Computed values

crystal	symmetry	case	theory	remark	result	measured
BaRuIn3	Pm-3m	-	PBEsol	-	electronic density of states near the Fermi level (within about 0.2 eV) 0.608 states/eV per atom; shear modulus (VRH average) 32.81 GPa; modulus of elasticity (Hill average) 84.88 GPa; stiffness matrix element C11 176.5 GPa; stiffness matrix element C12 14.46 GPa; stiffness matrix element C44 16.03 GPa	-
Ti2RhPtSi2	No. 187	-	HSE06	-	compression modulus 204 GPa	-
LaPdTe	No. 187	-	AM05+SOC	-	E_form -1.16 eV/atom	-
Ta2TiRh9	No. 164	-	BEEF-vdW	-	electronic density of states near the Fermi level (within about 0.4 eV) 0.741 states/eV per atom	-
CuInSiS4	No. 82	on the lattice of CuInSiSe4	PBEsol	doubtful	mean clamped-ion dielectric constant 7.387; static refractive index n(0) averaged over directions 2.718	-
Zr4PdHg	P4/mmm	-	PBEsol	-	lowest q = 0 optical phonon frequency ν_opt (minus sign if imaginary) 69.62 cm⁻¹	-
vanadium diselenide	No. 136	-	LDA	-	electronic density of states near the Fermi level (within about 0.2 eV) 0.919 states/eV per atom; largest on-site spin moment 0.000 μ_B; spin polarization near the Fermi level 8.25 %	-
YNiB2	No. 38	-	LDA	-	electronic density of states near the Fermi level (within about 0.2 eV) 0.651 states/eV per atom; Fermi-surface average of v_F 2.599 10⁵ m/s	-
FeCoNi2	No. 123	+2% biaxial strain in the (001) plane, other dimensions held	MEAM (force field)	without LO-TO splitting	top zone-centre optical mode 273 cm⁻¹	-
VMoSSe3	No. 156	-	HSE06+D3(BJ)	-	mean atomic volume 18.2 Å³ per atom	-
hexagonal gadolinia	-	+3.38% shear strain between [1-100] and [0001]	r²SCAN	-	largest on-site spin moment 6.906 μ_B; strain energy 4.104 meV/atom; shear stress τ 2.747 GPa	-
Rb2TaSCl5	No. 107	-	PET-MAD-S 1.6+D3(BJ) (machine-learned potential)	-	E_form -1.94 eV/atom	-
Ce2N2Se	No. 164	-3% biaxial strain in the (0001) plane, other dimensions held	PBEsol	without LO-TO splitting	top zone-centre optical mode 459 cm⁻¹	-
WRu2In	No. 123	-	PBEsol	-	Debye temperature Θ_D from the average sound velocity 337.8 K	-
Ni2In3	P-3m1	-0.8% uniaxial strain along [11-20]	r²SCAN	-	cell length a 4.376 Å; cell parameter along the c axis 5.317 Å; density ρ 8.745 g/cc; average distance from each atom to its closest neighbor 2.628 Å; minimum distance from Ni to its nearest neighbors 2.626 Å; maximum first-shell Ni–neighbour separation r_max 2.958 Å	unstrained Ni2In3 (δ', D5_13, P-3m1): a = 4.39, c = 5.3 Å
Ba3Hf2O7	No. 139	+0.75% biaxial strain in the (100) plane	HSE06	-	calculated direct gap E_g,dir 5.289 eV	-
BaTa2O6	P4/mmm	-	PBEsol	without LO-TO splitting	top zone-centre optical mode 884 cm⁻¹	-
L12 TaCo3	Pm-3m	-	HSE12	-	mean atomic volume 11.5 Å³ per atom	volume = 12.36 Å³/atom (diffraction)
2H-tin disulfide	-	-0.8% uniaxial strain along [11-20]	HSE06+BSE	-	binding energy E_b of the lowest-energy direct exciton 0.321 eV	-
Li2InGaS4	No. 82	-	PBEsol	-	stiffness matrix element C13 38.14 GPa; stiffness matrix element C33 60.95 GPa; stiffness matrix element C44 28.73 GPa; VRH Poisson's ratio 0.310; polycrystalline longitudinal sound velocity 4.588 km/s; aggregate shear-wave velocity V_S 2.406 km/s	-
BaPdO3	R-3	-	r²SCAN	-	electron band mass 2.50 m₀	-
Cs5RbAu4I2	No. 12	-	r²SCAN	-	mean atomic volume 50.7 Å³ per atom	-
Mg2Mn2SiGe	No. 74	-	HSE06	not the ground state	magnetic moment 1.37 Bohr magnetons per atom	-
In2BrCl	Pm	-	rev-vdW-DF2	-	mixing energy relative to InCl and InBr in the Cmcm structure 6.813 meV/atom; maximum zone-centre vibrational frequency of the computational cell 121.8 cm⁻¹	-